1. Co4InAs3 [Imm2]: r2SCAN spin polarisation of the current along its most favourable direction 0.0 %, maximal altermagnetic spin-splitting energy 0.00 eV, mean altermagnetic band splitting 0.000 eV, energy gain of the most stable altermagnetic configuration over the lowest non-altermagnetic one -18.4 meV per magnetic atom
2. Te2Se [C2]: HSE06 computed smallest direct gap 0.94 eV
3. AgCrFeO5 [C2/c, No. 15]: r²SCAN+rVV10 magnetic moment per atom 0.00 μB per atom
4. Cl9Pb3Tl [Pm-3m, No. 221]: r²SCAN+rVV10 density 5.75 g cm⁻³, decomposition energy ΔE_d (compound minus competing phases) 133 meV atom⁻¹, energy of cohesion 2.97 eV atom⁻¹
5. Ag2Cd4IrPd [P4mm, No. 99]: the learned potential PET-MAD, at its own relaxed structure and not DFT's MLIP-relaxed volume 17.75 A^3/atom, MLFF-predicted E_form after MLFF relaxation -0.091 eV atom⁻¹, ML-potential decomposition energy (negative if stable, all structures relaxed with the same potential) 80 meV atom⁻¹
6. AsO4Sb [P2_1/m, No. 11]: r²SCAN+D3 ΔE_f -1.39 eV atom⁻¹
7. orthorhombic strontium stannate [Pnma, No. 62]: an optimally tuned hybrid with spin-orbit coupling computed bandgap 4.39 eV [observed: band gap 4.1 eV]
8. NaO4V2 [C2/m, No. 12]: PBE ΔE_f -2.23 eV atom⁻¹
9. Bi3NaZn4 [R-3m, No. 166]: PBE ΔE_f 0.01 eV atom⁻¹
10. BaHgO2 [R-3m, No. 166]: HSE06 volume 23.9 A^3/atom [observed: BaHgO2 (P6322): volume 20.59 Å³/atom (diffraction)]
11. HOPm [R-3m, No. 166]: HSE06 (remark: 4f levels left out) computed smallest direct gap 4.74 eV
12. RbPdPb [F-43m]: r2SCAN ΔE_f -0.15 eV atom⁻¹
13. LaP3Sr3 [Pm-3m, No. 221]: r2SCAN largest local moment 0.01 μ_B, μ_0M 0.02 T, spin polarization ratio at the Fermi energy (absolute value) 40 %
14. AgF3Mn [R-3c, No. 167]: r²SCAN+U volume 13.6 A^3/atom
15. N2PU2 [P-3m1, No. 164]: the Hubbard-I limit (on PBEsol, with multiplets scaled as the lanthanides' are) valence state of the f-block ion (Hubbard-I limit) 4, energy cost of promoting an electron from the occupied bands into the f states within Hubbard-I 1.9 eV
16. F6GaKRb2 [Fm-3m, No. 225]: LDA density 4.14 g cm⁻³